Computed values

Within DFT (PBEsol), Be₂SSe [P4̄m2] (under 8 GPa pressure) is found to have an atomic volume of 14.4 Å3/atom.

When NdSF (P4/nmm) is measured, the volume is 17.88 Å³/atom (diffraction). Within SevenNet-0 (machine-learned potential), NdSF [Cmme] is found to have an atomic volume of 18.2 Å3/atom.